First-principles data

Formula; Space group; System; lab value; Method; Result
wurtzite ZnSe; P63mc; +2% biaxial strain in the (0001) plane; "unstrained ZnSe (P63mc): a = 4.003, c = 6.54 Å (single crystal); unstrained ZnSe (wurtzite, P63mc): density 5.26 g/cm³ (300 K)"; DFT (PBEsol); "lattice parameter a 4.054 Å; lattice parameter c 6.451 Å; density 5.222 g/cm^3; mean nearest-neighbor separation 2.449 Å; minimum distance from Zn to its nearest neighbors 2.449 Å; longest Zn–neighbour distance in the first coordination sphere 2.466 Å"
Cr2Se3; R-3; +0.75% uniaxial strain along [0001]; "unstrained Cr2Se3 (M (monoclinic, I2/m), C2/m): density 5.84 g/cm³ (X-ray density); unstrained Cr2Se3 (R-3): a = 6.25, c = 17.28 Å (diffraction)"; DFT (PBEsol); "lattice parameter a 6.121 Å; lattice parameter c 17.06 Å; density 6.135 g/cm^3; mean nearest-neighbor separation 2.485 Å; minimum distance from Se to its nearest neighbors 2.484 Å; longest Se–neighbour distance in the first coordination sphere 2.502 Å"
rutile HfO2; -; -; HfO2 (tetragonal, P42/nmc): density 10 g/cm³; DFT (PBE); "lattice parameter a 4.860 Å; lattice parameter c 3.224 Å; density 9.181 g/cm^3; mean nearest-neighbor separation 2.095 Å; minimum distance from O to its nearest neighbors 2.095 Å; longest O–neighbour distance in the first coordination sphere 2.098 Å"
Ba2TiSnO6; P4/mmm; -; -; DFT (PBE); "lattice parameter a 4.119 Å; lattice parameter c 8.197 Å; density 6.414 g/cm^3; mean nearest-neighbor separation 2.192 Å; minimum distance from Ba to its nearest neighbors 2.860 Å; longest Ba–neighbour distance in the first coordination sphere 2.951 Å"
iridium cobalt nickel silicide Ir2CoNi5Si8; Pm; -2% uniaxial strain along [010]; -; DFT (PBE); "lattice parameter a 5.302 Å; lattice parameter b 3.272 Å; lattice parameter c 11.79 Å; density 7.809 g/cm^3; mean nearest-neighbor separation 2.309 Å; minimum distance from Co to its nearest neighbors 2.256 Å"
GeSiO4; Cmmm; -1% uniaxial strain along [100]; -; DFT (PBEsol); "lattice parameter a 6.002 Å; lattice parameter b 6.124 Å; lattice parameter c 2.795 Å; density 5.325 g/cm^3; mean nearest-neighbor separation 1.801 Å; minimum distance from Si to its nearest neighbors 1.780 Å"
vanadium cobalt nitride V4Co4N; Imm2; -1% uniaxial strain along [010]; -; DFT (PBEsol); "lattice parameter a 5.723 Å; lattice parameter b 6.242 Å; lattice parameter c 5.413 Å; density 7.789 g/cm^3; mean nearest-neighbor separation 2.008 Å; minimum distance from N to its nearest neighbors 1.836 Å"
MgHf2O5; Cmcm; -; -; DFT (PBEsol); "lattice parameter a 3.935 Å; lattice parameter b 10.26 Å; lattice parameter c 10.36 Å; density 7.329 g/cm^3; mean nearest-neighbor separation 2.008 Å; minimum distance from Hf to its nearest neighbors 1.966 Å"
magnesium cadmium zinc oxide Mg2CdZnO4; P4mm; -; -; DFT (PBE); "lattice parameter a 3.129 Å; lattice parameter c 9.014 Å; density 5.463 g/cm^3; mean nearest-neighbor separation 2.106 Å"
β-Cl4Re; -; +2% uniaxial strain along [001]; Cl4Re (P2/c): a = 6.362, b = 6.273, c = 12.165 Å (X-ray diffraction, on the paper's own axes); PBE+D3(BJ); "lattice parameter a 6.094 Å; lattice parameter c 12.37 Å; density 4.480 g/cm^3; mean nearest-neighbor separation 2.339 Å; minimum distance from Cl to its nearest neighbors 2.276 Å; longest Cl–neighbour distance in the first coordination sphere 2.462 Å"
indium gold aluminum phosphide InAuAl2P4; Pmm2; -2.4% uniaxial strain along [010]; -; DFT (PBEsol); "lattice parameter a 3.901 Å; lattice parameter b 7.429 Å; lattice parameter c 5.913 Å; density 4.745 g/cm^3; mean nearest-neighbor separation 2.378 Å; minimum distance from P to its nearest neighbors 2.341 Å"
ReSTe; R3m; -; -; PBE+D3(BJ); "lattice parameter a 3.237 Å; lattice parameter c 19.67 Å; density 9.652 g/cm^3; mean nearest-neighbor separation 2.500 Å"